Simulation summary

IrRuNi$_6$Si$_8$ (space group Pm)
functional: MACE-MPA-0 (machine-learned potential)
lowest q = 0 optical phonon frequency ν$_{opt}$ (minus sign if imaginary): 83.30 cm^-1

Cd2SeTe (space group P3m1)
functional: PBE
V/N: 33 Å3/atom

In2Ga2P2SbAs (space group P1)
functional: PET-MAD-S 1.6 (machine-learned potential)
enthalpy of formation: -0.3 eV/atom

FeMn$_7$C$_2$ (space group P4/mmm)
functional: LDA
remark: doubtful
theoretical density: 7.862 g/cm³
mean distance to the closest neighbouring atom: 1.978 Å
unit-cell parameter a: 5.187 Å
unit-cell edge length c: 3.645 Å
mean distance d$_{avg}$ of the 2 nearest atoms from the Fe site: 1.823 Å

osmium diselenide (space group Pnnm)
functional: HSEsol
theoretical E$_g$: 1.0 eV

YNbN$_2$S (space group P$\bar{6}$m2), [0001] axis strained uniaxially by +0.5%
functional: PBEsol
unit-cell parameter a: 3.637 Å
unit-cell edge length c: 12.71 Å
theoretical density: 5.517 g/cm³
mean distance to the closest neighbouring atom: 2.187 Å
minimum distance from S to its nearest neighbors: 2.779 Å
maximum first-shell bond length around sulfur: 2.896 Å

TiFe$_3$ (space group P4/mmm)
functional: PBE
remark: doubtful
theoretical density: 7.293 g/cm³
mean distance to the closest neighbouring atom: 2.518 Å
unit-cell parameter a: 4.029 Å
unit-cell edge length c: 3.021 Å
mean distance d$_{avg}$ of the 8 nearest atoms from the Ti site: 2.518 Å

HgTaO3 (space group Pm-3m)
functional: SevenNet-0 (machine-learned potential)
v$_L$ (polycrystal): 4.846 km/s
polycrystalline shear wave velocity: 2.368 km/s
Θ$_D$ (elastic): 336.3 K

Ag$_{10}$Cu$_2$Sn$_3$Sb (space group Pm)
functional: PBEsol
V/N: 18 Å3/atom

lead(II) zirconate (space group P4mm), -1.5% equibiaxial strain in (001)
functional: PBE
V/N: 15 Å3/atom
experiment: unstrained PbZrO3 (Pbam): volume = 14.27 Å³/atom (100 K, diffraction)

Y2TiAlO6 (space group Fm-3m)
functional: PBEsol
remark: doubtful: it includes the strain energy of another functional's geometry
enthalpy of formation: -3.2 eV/atom

tetrataenite (NiFe), uniaxial [001] strain of +3%, laterally clamped
functional: MACE-MPA-0 (machine-learned potential)
total energy per atom referenced to zero strain: 9.499 meV per atom
σ (uniaxial, tension positive): 8.652 GPa

WCo (space group Pm$\bar{3}$m)
functional: PET-OMat-S (machine-learned potential)
V/N: 14 Å3/atom

B$_4$Al$_2$P$_5$As (space group Pmm2)
functional: PBEsol
enthalpy of formation: -0.2 eV/atom

MnAuAl$_4$ (space group I422), [001] axis strained uniaxially by +1.5%
functional: PBE
density of states N(E) averaged over approximately E$_F$ ± 0.2 eV: 0.428 states/eV per atom
spin polarization ratio near the Fermi energy: 9.82 %
maximum site-projected spin moment: 2.084 μ_B
σ (uniaxial, tension positive): 1.105 GPa

LaAlO3 (space group R3m)
functional: r2SCAN
theoretical E$_g$: 1.7 eV
experiment: LaAlO3 (phase not stated): band gap = 5.8 eV